Within G0W0@r2SCAN, monoclinic GeP (using the r2SCAN-rVV10 relaxed structure) is found to have a calculated smallest direct band-gap energy E_g,dir of 1.44 eV. Experimentally, it has a band gap of 0.9 eV.
Within QSGW, spinel HgIn2S4 (structure relaxed at the r²SCAN level) is found to have a calculated smallest direct band-gap energy E_g,dir of 2.03 eV. Experiment gives it a smallest direct gap of 1.75 eV (optical reflection).
alpha-Li3N was studied in rev-vdW-DF2, where its calculated smallest direct band-gap energy E_g,dir equals 1.34 eV.
Sr2ZnSn2OS6 (P-421m) was studied in DFT-HSE06, where its calculated smallest direct band-gap energy E_g,dir equals 3.21 eV. When it is measured, the band gap is 3.52 eV.